Calculated properties

With DFT (r2SCAN), we obtain for Zr5Fe4Co (110) [P4/mmm, no. 123] (thickness t = 8.9 Å) a net magnetization of 0.5 Bohr magnetons per atom.
With WC, we obtain for YFeCrSi2 [I-4m2, no. 119] a density of states within about 0.2 eV of the Fermi energy of 0.679 states/eV per atom, a spin polarization ratio near the Fermi energy of -10.72 % and a largest local magnetic moment (spin contribution) of 1.707 μ_B.
Calculations on a neutral Al-on-P antisite defect in lacroixite (NaAlPO4F) (48-atom simulation cell) with DFT (PBEsol) yield a total spin magnetic moment of the cell of 2 μ_B and a largest local magnetic moment (spin contribution) of 0.376 μ_B.
With DFT (PBEsol), we obtain for Ag2SnS2Te (100) [Cmc2_1, no. 36] (thickness t = 12.3 Å) an electron affinity of 4.3 eV.
With DFT (PBEsol), we obtain for the (100) surface of V3Ru5 [Pbam] (13.0 Å film) a density of states within about 0.2 eV of the Fermi energy of 0.708 states/eV per atom.
Calculations on a neutral Cd-on-P antisite defect (next to 1 Ag, 3 Cd and 3 La) in LaAgCdP2 [P3m1, no. 156] (30-atom cell, chemical potentials of the pure elements) with DFT (r2SCAN) yield an E_form of 3.1 eV.
With DFT (r2SCAN), we obtain for ScCuSe2 [P3m1, no. 156] a bulk modulus B of 76 GPa.
With r2SCAN+D3(BJ), we obtain for CuRh2O4 [Fd-3m, no. 227] a density of states within about 0.4 eV of the Fermi energy of 0.683 states/eV per atom, a spin polarization ratio near the Fermi energy of -45.38 % and a largest local magnetic moment (spin contribution) of 0.369 μ_B. Measurements on CuRh2O4 (tetragonally distorted spinel, I41/amd) find an ordered moment of 0.56 μB (powder, for Cu, 4 K, neutron scattering).
Calculations on substitutional Ge on the C site (next to 6 Hf) in Hf2Nb2WC5 [R3m, no. 160] (site fraction 1/20) with DFT (r2SCAN) yield a ΔE_sub of 4.3 eV.
Calculations on substitutional Sr on the Lu site in scheelite LuVO4 (site fraction 1/4) with DFT (r2SCAN) yield an a of 5.025 Å, a unit-cell edge length c of 11.25 Å, a mean dopant–neighbour distance over the 8 closest atoms of 2.497 Å and a ΔV_atom/V_atom of 4.679 %.
With DFT-LDA, we obtain for a neutral N vacancy (site 4 of 4) in Al3N2P [Cm] (36-atom cell, from the pure elements) (remark: doubtful: it includes the strain energy of another functional's geometry) an E_form of 4.4 eV.
Calculations on ordered Sn0.6Si0.1Ge0.3 [R3m, no. 160] with GFN1-xTB (tight binding) (remark: doubtful: it includes the strain energy of another functional's geometry) yield a ΔE_mix vs. R3m Sn3Ge2 and R3m Sn3Si2 of -31.20 meV atom⁻¹.
Calculations on substitutional Ag on the Ti site in orthorhombic perovskite BaTiO3 (site fraction 1/8) with SCAN+rVV10 yield a calculated largest eigenvalue gap in the neighborhood of the Fermi level of 1.891 eV and a calculated energy gap between occupied and unoccupied states of 0.000 eV. Measurements on undoped BaTiO3 (tetragonal, P4mm) find a band gap of 3.2 eV (approximate).
With DFT (PBEsol), we obtain for iodide of Millon's base (Hg2NI) a volume per atom of 28 A^3/atom.
Calculations on the (100) surface of TiIr2 [Cmmm] (3.8 Å film) with DFT-LDA yield a WF of 4.4 eV.
With HISS, we obtain for LiSbS2 [R-3, no. 148] a calculated largest eigenvalue gap in the neighborhood of the Fermi level of 2.198 eV and a calculated energy gap between occupied and unoccupied states of 2.198 eV.
With HSEsol, we obtain for a neutral N vacancy in Ba3RuN3 [P63/m] (28-atom cell) (remark: doubtful: the cells may be in different spin or electronic states, so their differences needn't come from the stated change) a density of states within about 0.4 eV of the Fermi energy of 0.462 states/eV per atom.
With HISS, we obtain for the (010) surface of MgBeSe2 [Cm] (9.6 Å film) a calculated smallest direct gap of 4.131 eV.
With PET-OMat-S (machine-learned potential), we obtain for Pd3Au2Mg [Cmmm, no. 65] a shear modulus (VRH average) of 30.60 GPa, a Hill Young's modulus EH of 85.03 GPa, a highest zone-center phonon frequency of the computed cell of 268.4 cm⁻¹, a νH of 0.389, an isotropic aggregate VP of 3.680 km s⁻¹ and a transverse sound velocity vt of the polycrystalline aggregate of 1.567 km s⁻¹.
Calculations on a sheet of In3GaSe3S [Pm] (1 layer) with DFT-LDA (remark: doubtful) yield an electron affinity of 4.5 eV.
With DFT (PBEsol), we obtain for YRhAu2 [I4/mmm, no. 139] a density of states within about 0.2 eV of the Fermi energy of 0.314 states/eV per atom and an average electron speed at the Fermi level of 4.525 10⁵ m/s.
Calculations on substitutional In on the Ca site in CaMnF5 [C2/c, no. 15] (site fraction 1/4) with r2SCAN+rVV10 (remark: not the ground state) yield a total spin magnetic moment of the cell of 17 μ_B and a largest local magnetic moment (spin contribution) of 3.716 μ_B.
With DFT (PBEsol), we obtain for the (110) surface of Al2Se3 [Imm2] (7.3 Å film) a γ_surf of 0.5 J m-2.
Calculations on InSiO3 [P-31m, no. 162] with DFT (r2SCAN) yield a direction-averaged hole mass mh (harmonic mean) of 0.578 m_e.
Calculations on YRh2Bi2 [Pmmn, no. 59] with hybrid DFT (HSE06) yield a density of states within about 0.2 eV of the Fermi energy of 0.443 states/eV per atom.
With DFT (r2SCAN), we obtain for ScMo2In4 [I4/mmm] an elastic tensor component C33 of 230.1 GPa, an elastic tensor component C44 of 48.58 GPa and a νH of 0.333.
Calculations on TiCrAs (10-10) [P-62m, no. 189] (thickness t = 5.7 Å) with DFT (PBEsol) yield a mean NN distance of 2.469 Å, a film thickness measured between the outermost atomic centers of 4.101 Å and a shortest interatomic distance of 2.380 Å.
Calculations on Hg substituting for In in PtIn2 [Fm-3m] (1 in 16) with DFT (r2SCAN) yield an a of 6.406 Å, a mean dopant–neighbour distance over the 4 closest atoms of 2.824 Å and a ΔV_atom/V_atom of 0.102 %.
Calculations on a neutral S-on-Se antisite defect in ordered SnS1.6Se0.4 [P-3m1, no. 164] (45-atom cell, chemical potentials of the pure elements) with PET-OMat-S+D3(BJ) (machine-learned potential) yield an E_form of -0.3 eV.
With hybrid DFT (HSE06), we obtain for a neutral Al vacancy (site 1 of 4) in In2Al4N3P3 [P1] (24-atom cell, from the pure elements) (remark: doubtful: it includes the strain energy of another functional's geometry) an E_form of 1.4 eV.
With hybrid DFT (HSE06), we obtain for MgPb2S2Se [P-3m1, no. 164] an a of 4.068 Å, a unit-cell edge length c of 10.20 Å, a ρ of 6.606 g/cm3, a mean NN distance of 2.855 Å and a shortest interatomic distance of 2.716 Å.
With DFT-LDA, we obtain for GaTaO4 (110) [Pnc2, no. 30] (thickness t = 8.5 Å) (remark: doubtful: it includes the strain energy of another functional's geometry) a γ_surf of 1.8 J m-2.